Within HSE06 hybrid DFT, C12H20CoN2O12 (C2/m) (under an applied pressure of 1 GPa) is found to have a total magnetic moment per atom of 0.06 μ_B/atom.
Within MS2, HfTi2Pd4Sb4 (Ama2) is found to have a calculated E_gap of 0.62 eV.
Ga3N2As (R3) was studied in rev-vdW-DF2, where its calculated E_gap equals 0.00 eV.
PbMg2Se2Te (Immm) (under uniaxial strain of +1.5% in the [001] direction) was studied in GLLB-SC, where its calculated E_gap equals 1.70 eV.
Within r2SCAN meta-GGA, BeCu2PbS4 (I-42m) is found to have an electronic DOS in a window of about ±0.2 eV centered on the Fermi energy of 0.334 states/eV per atom.
When C3H6N8O (P21/c) is measured, a = 8.538 Å (single crystal, 115.75 K, single-crystal X-ray diffraction, on the paper's own axes). C3H6N8O (P21/c) (under an applied pressure of 1 GPa) was studied in r2SCAN+D3(BJ), where its cell parameter a equals 8.239 Å, its unit-cell parameter b equals 7.084 Å, its length of lattice vector c equals 11.94 Å, its density equals 1.764 g cm⁻³, its mean distance to the closest neighbouring atom equals 1.191 Å and its shortest N nearest-neighbour distance equals 1.021 Å.
Within HSE06 hybrid DFT, Sn4SSe2Te (R3m) is found to have a calculated minimum direct energy gap of 0.338 eV and a harmonic average of the effective mass of holes over crystal directions of 0.186 mₑ.
In2Au4SbBi (Cmme) was studied in HSE06 hybrid DFT (remark: doubtful: it includes the strain energy of another functional's geometry), where its formation enthalpy equals -0.04 eV/atom.
C7H6ClN3O4S2 (P1) (+0.5% biaxial strain in the (001) plane) was studied in r2SCAN+D3(BJ)-ATM (remark: doubtful), where its electron effective mass equals 4.73 mₑ.
V6CoSi7 (P4/mmm) was studied in PET-OMat-S (machine-learned potential) (remark: doubtful: the cell is unstable against strain in DFT), where its C11 equals 265.9 GPa, its C12 equals 93.39 GPa, its C13 equals 153.7 GPa, its C33 equals 259.4 GPa and its C44 equals 65.15 GPa.
HgGaN3O6 (R3) was studied in HSE06 hybrid DFT, where its density equals 4.042 g cm⁻³, its mean distance to the closest neighbouring atom equals 1.464 Å, its cell parameter a equals 7.787 Å, its length of lattice vector c equals 9.584 Å and its average distance from the Ga site to its 6 nearest neighbors equals 2.794 Å.
Within mBJ, Na2LiSbSe4 (I-4) is found to have an electron effective mass of 1.03 mₑ.
Within GGA-PBEsol, Ti2GaAl3 (R-3m) is found to have a Voigt–Reuss–Hill shear modulus of 96.34 GPa, an isotropic Young's modulus in the Voigt–Reuss–Hill (VRH) scheme of 227.5 GPa, a C11 of 246.8 GPa, a C12 of 52.22 GPa, a C13 of 55.36 GPa and a C33 of 248.2 GPa.
KRbCd2Rh2Cl12 (C2) was studied in GGA-PBEsol (remark: doubtful), where its electron effective mass equals 5.05 mₑ.
Hf6CoGa2 (P-62m) (under an applied pressure of 16 GPa) was studied in OFR2, where its electronic DOS in a window of about ±0.2 eV centered on the Fermi energy equals 0.988 states/eV per atom.
Sc5Ag4In (P4/mmm) was studied in GGA-PBEsol, where its electronic DOS in a window of about ±0.2 eV centered on the Fermi energy equals 0.846 states/eV per atom.
Sn4CSi3 (Amm2) ((001) biaxial strain, ε = +1%) was studied in GGA-PBEsol, where its electronic DOS in a window of about ±0.2 eV centered on the Fermi energy equals 0.120 states/eV per atom, its strain energy per atom equals 1.480 meV atom⁻¹ and its mean in-plane stress (negative in compression) equals 0.981 GPa.
Ti3ZrRu4 (C2/m) (constrained to the Hf3ZrRu4 lattice) was studied in GGA-PBEsol, where its electronic DOS in a window of about ±0.4 eV centered on the Fermi energy equals 0.391 states/eV per atom.
Within HSE06 hybrid DFT, Cd3Zn2Te4Se (Cm) (under an applied pressure of 6 GPa) is found to have an electron effective mass of 0.12 mₑ.
Within GGA-PBEsol, LaFeC2 (Cc) is found to have a volume of 13.3 Å^3/atom.
Within GGA-PBEsol, InGa3AlSb5 (Cm) (under uniaxial strain of +3% in the [1-100] direction) is found to have a volume of 30.3 Å^3/atom.
Within DFT-LDA, SrCaAu2Ga2 (P-3m1) (remark: doubtful: the k-mesh, or the interpolation on it, may be too coarse) is found to have an electronic DOS in a window of about ±0.2 eV centered on the Fermi energy of 0.577 states/eV per atom.
Mn3Hg3S4Te2 (P3m1) was studied in GGA-PBEsol, where its electronic DOS in a window of about ±0.4 eV centered on the Fermi energy equals 0.286 states/eV per atom, its near-EF spin polarization equals -64.09 % and its maximum local spin moment equals 4.305 Bohr magnetons.
Within GGA-PBEsol, Na5AgAs2S8 (Pm) (under uniaxial strain of +0.75% in the [010] direction) is found to have a volume of 25.4 Å^3/atom.
AgHgS (Ima2) was studied in SCAN+rVV10, where its electron effective mass equals 0.45 mₑ.
C2H6Hg (P21/c) (at 1.5 GPa) was studied in Hartree-Fock, where its calculated E_gap equals 11.19 eV.
Within HSE06+D3, Te2Se (P63mc) (+3% axial strain along [0001] at fixed cross-section) is found to have a mean distance to the closest neighbouring atom of 2.871 Å, a shortest Se nearest-neighbour distance of 2.817 Å and a maximum distance from Se to its first-shell neighbors of 2.817 Å.
Pb4ZnSeTe4 (I4/mmm) was studied in GGA-PBEsol (remark: doubtful: the gap is so narrow that the bands may be inverted), where its harmonic average of the effective mass of holes over crystal directions equals 0.153 mₑ.
Nb2NiPt (P2/m) ((001) biaxial strain, ε = +0.75%) was studied in GGA-PBEsol, where its electronic DOS in a window of about ±0.2 eV centered on the Fermi energy equals 0.960 states/eV per atom, its strain energy per atom equals 1.841 meV atom⁻¹ and its mean in-plane stress (negative in compression) equals 2.919 GPa.
Within SOGGA, WCo5PtAl (Amm2) (remark: doubtful: it includes the strain energy of another functional's geometry) is found to have a formation enthalpy of -0.18 eV/atom.
Within PET-MAD-S 1.6 (machine-learned potential), VMo2NbO8 (P2/m) is found to have an incompressibility of 234 GPa.
CrPSiO (Pmc21) (UUDD spin arrangement) was studied in GGA-PBEsol, where its electronic DOS in a window of about ±0.4 eV centered on the Fermi energy equals 0.375 states/eV per atom and its maximum local spin moment equals 3.456 Bohr magnetons.